DFT results

Crystal & Space group & Case & Method & Theoretical band gap E$_g$ [eV] & observed \\
\hline
NiS2 & P21/c & sheet, 4 layers & r²SCAN+rVV10 & 0.30 & bulk NiS2 (cubic pyrite, Pa-3): band gap = 0.3 eV (300 K, optical studies) \\
CoPt2Ni & - & (100) film, about 9 Å thick ({110} on the underlying tetragonal axes), with Ru for the outermost Pt & PBEsol & 0.00 & - \\
Sr$_2$OPo & P4/nmm & (001) facet, 9.5 Å film & HSE06 & 2.84 & - \\
AgIn4 & I4/mmm & (110) surface, 4.6 Å film & r²SCAN & 0.00 & - \\
Rh$_3$Co$_7$ & Amm2 & (110) facet, 7.8 Å film & r²SCAN & 0.00 & - \\
MgYPt$_4$Al$_2$ & - & (11$\bar{2}$0) slab, about 9 Å thick (on the ordered crystal's own axes) & r²SCAN & 0.00 & - \\
Cs$_2$MgI$_4$ & I4/mmm & (100) facet, 11.6 Å film & PBEsol+D3 & 2.43 & - \\
HfAsP & P4/nmm & - & TASK & 0.00 & - \\